First-principles data

According to mBJ, ordered Si2.5Ge0.5N4 (space group Pm) (under biaxial strain of -2.4% in the (100) plane) (remark: doubtful) has a hole mass (harmonic mean over directions) of 8.117 m_e.
According to DFT-LDA, TiSiO4 (space group Cmmm) (under biaxial strain of +1.5% in the (010) plane) has a mean electron effective mass of 0.79 electron masses.
At the HSE06@PBE level, MgZnSnGeO6 (space group R3) (pressurized to 4 GPa) shows a computed smallest direct gap of 4.532 eV.
According to r2SCAN+D3(BJ), Ga2AsBi (space group R3m) has a density of states within about 0.2 eV of the Fermi level of 0.071 states/eV per atom.
According to DFT (PBEsol), Pd3Pt3Si2 (space group Pmmm) has a density of states within about 0.2 eV of the Fermi level of 0.316 states/eV per atom.
At the rSCAN level, tetragonal WSi2 shows a density of states within about 0.2 eV of the Fermi level of 0.074 states/eV per atom.
According to PBE+D3, Al2O3 (space group R-3) has a computed band gap of 5.8 eV. In experiments on Al2O3 (α (corundum), R-3c), the band gap is 9.0 eV (approximate value).
At the DFT (PBEsol) level, C15 ScNi2 (under biaxial strain of -1% in the (001) plane) shows a density of states within about 0.2 eV of the Fermi level of 0.702 states/eV per atom, an energy relative to the unstrained cell of 1.867 meV/atom and a mean in-plane stress, positive in tension of -2.234 GPa.
At the GFN1-xTB (tight binding) level, WMo2ReS8 (space group Pmm2) (-0.75% uniaxial strain along [001]) (remark: doubtful: it relaxed to a cell whose proportions differ from the given one's by over 8%) shows a volume of 17 Å³ per atom.
At the MACE-MPA-0+D3(BJ) (machine-learned potential) level, LaScIn2O6 (space group P-3m1) shows an elastic constant C44 of 61.32 GPa, a Poisson's ratio (Hill average) of 0.351, a longitudinal speed of sound in a polycrystal of 5.984 km/s, a transverse speed of sound in a polycrystal of 2.868 km/s and an elastic Debye temperature of 394.2 K.
At the LDA+U level, MnBr2 (space group C2/m) (under biaxial strain of +0.8% in the (001) plane) shows a largest spin moment on one atom of 4.564 μB. Measurements on unstrained MnBr2 (trigonal, P-3m1) find an ordered moment of 5 μB (for Mn, 1.35 K).
According to DFT (PBEsol), HfZrTi2O8 (space group P422) (remark: without LO-TO splitting) has a highest zone-center phonon frequency of 746 cm⁻¹.
According to PET-OMAD-S (machine-learned potential), rock-salt KBr has a volume of 35 Å³ per atom. As measured, it has a volume of 35.94 Å³/atom (diffraction).
According to DFT (PBEsol), IrSn2 (space group Fm-3m) (at 4 GPa) has a volume of 21 Å³ per atom. Experimentally, IrSn2 (Fm-3m) at ambient pressure has a volume of 21.22 Å³/atom (diffraction).
According to PET-OMat-S (machine-learned potential), MnFePt6 (space group P4/mmm) (ε_[110] = +0.5%, uniaxial) has a volume of 15 Å³ per atom.
At the DFT (PBE) level, a 2D sheet of WS2 (in-plane εxx = εyy = -0.5%) shows an ionization potential of 5.7 eV.